Cd2V2O7 [C2/m] (-1.2% biaxial strain in the (001) plane) was studied in r²SCAN, where its longest O bond length in the first coordination shell equals 1.759 Å and its lattice strain Δd/d0 of the (001) planes equals 1.477 %.
Within GGA-PBE, Ga3NAs2 [P3m1] (+1% axial strain along [0001] at fixed cross-section) is found to have a calculated Eg of 0.0 eV.
VCu3Se2S2 [Cmm2] was studied in HSE, where its calculated lowest direct bandgap equals 2.296 eV.
Within GGA-PBE, wurtzite CdTe (uniaxial strain ∥ [1-100]: +1.5%) (remark: without LO-TO splitting) is found to have a maximum zone-center phonon frequency (no LO-TO splitting) of 138 cm-1. In the lab, unstrained CdTe (F-43m) shows a highest zone-centre phonon of 141 cm⁻¹ (Raman scattering).
SnSi2GeO8 [C2] (+1.2% uniaxial strain along [010]) was studied in PET-OMat-S (machine-learned potential), where its lowest zone-center optical phonon frequency (negative if imaginary) equals 74.51 cm-1.
Within PBE+D4, BiTe3 [R3m] is found to have a volume of 32 Å³ per atom.
In4N2PSb [Cm] (ε_biax = +2% in the (001) plane) was studied in r²SCAN, where its lattice parameter along the a axis equals 13.84 Å, its b-axis lattice constant equals 3.893 Å, its length of lattice vector c equals 6.797 Å, its density equals 5.893 g/cm3, its nearest-neighbor distance averaged over all atoms equals 2.318 Å and its shortest Sb–X distance (X in the first shell) equals 2.723 Å.
Within PET-OMAD-S+D3(BJ) (machine-learned potential), Au5HBr4 [I4/mmm] is found to have a lowest zone-center optical phonon frequency (negative if imaginary) of -356.1 cm-1.
Within GGA-PBE, ScInO3 [R32] (+1% biaxial strain in the (0001) plane) (remark: doubtful) is found to have a mh* (harmonic average over directions) of 1.528 m_e.
Within r²SCAN, AgRe [Pm-3m] is found to have a density of 15.75 g/cm3, a nearest-neighbor distance averaged over all atoms of 2.721 Å, a lattice parameter along the a axis of 3.141 Å and a mean bond length between the Re site and its 8 nearest neighbours of 2.721 Å.
Si2GeSn [Pmm2] (-0.8% biaxial strain in the (001) plane) was studied in GGA-PBE, where its longest Ge bond length in the first coordination shell equals 2.623 Å and its lattice strain Δd/d0 of the (001) planes equals 0.609 %.
Within PET-OMat-S (machine-learned potential), Sn5Ge7 [P3] is found to have a bulk modulus K of 47 GPa.
Within GGA-PBE, 2H-Au (ε_biax = +0.8% in the (11-20) plane) is found to have a lattice strain Δd/d0 of the (11-20) planes of -1.737 %.
MoW2O9 [P-3m1] (ε_biax = +3.6% in the (0001) plane) was studied in GGA-PBE, where its lattice parameter along the a axis equals 5.609 Å, its length of lattice vector c equals 6.359 Å, its density equals 5.824 g/cm3, its nearest-neighbor distance averaged over all atoms equals 1.933 Å, its shortest W–X distance (X in the first shell) equals 1.937 Å and its longest W bond length in the first coordination shell equals 1.938 Å.
Within GGA-PBE, Nb3HfO8 [Immm] (ε_biax = +2.4% in the (010) plane) is found to have a volume of 13 Å³ per atom.
Within GGA-PBEsol, GeSi5 [I-4m2] (biaxially strained by -1.5% in the (110) plane, cell otherwise fixed) is found to have a lowest zone-center optical phonon frequency (negative if imaginary) of 101.2 cm-1.
SrZrO2Se [P4/mmm] was studied in GGA-PBE, where its bulk modulus K equals 100 GPa.
Sr2ZrTiO6 [I4/m] was studied in GGA-PBEsol, where its lowest zone-center optical phonon frequency (negative if imaginary) equals -31.82 cm-1, its average ε∞ equals 5.384, its long-wavelength index of refraction (isotropic average) equals 2.320 and its optical anisotropy Δn (ne − no) equals 0.019.
AlSc2N3 [I4/mmm] was studied in GGA-PBE, where its C33 equals 370.5 GPa, its C44 equals 177.3 GPa, its VRH Poisson's ratio equals 0.195, its aggregate compressional wave velocity VP equals 9.957 km/s, its vt (polycrystal) equals 6.127 km/s and its Debye temperature derived from elastic moduli equals 914.2 K.
Within TPSS, rhombohedral TaBiBa2O6 is found to have a calculated Eg of 2.6 eV. When TaBiBa2O6 (R-3) is measured, the band gap is 3.2 eV (film, 40 nm, optical absorption).
Within optB88-vdW, MoTiGe2 [P-6m2] (ε_biax = +2.4% in the (0001) plane) is found to have a density of states within about 0.2 eV of the Fermi energy of 0.768 states/eV per atom, a mean Fermi speed of 3.209 10⁵ m/s, an energy relative to the unstrained structure of 5.839 meV/atom and an average in-plane normal stress (+ tensile, − compressive) of 2.213 GPa.
HfGe2SiO8 [Pmmm] was studied in SevenNet-l3i5 (machine-learned potential), where its lowest zone-center optical phonon frequency (negative if imaginary) equals 83.33 cm-1.
Within SevenNet-l3i5 (machine-learned potential), ThCN [C2/m] is found to have a volume of 17 Å³ per atom.
Within GW (G₀W₀@PBE), ordered Si0.5Ge0.5 [R-3m] is found to have a calculated Eg of 0.9 eV. When Si0.5Ge0.5 (alloy, amorphous) is measured, the optical gap is 1.45 eV (film, hydrogenated a-Si,Ge:H, about 50 at.% Ge, glow discharge, Tauc plot).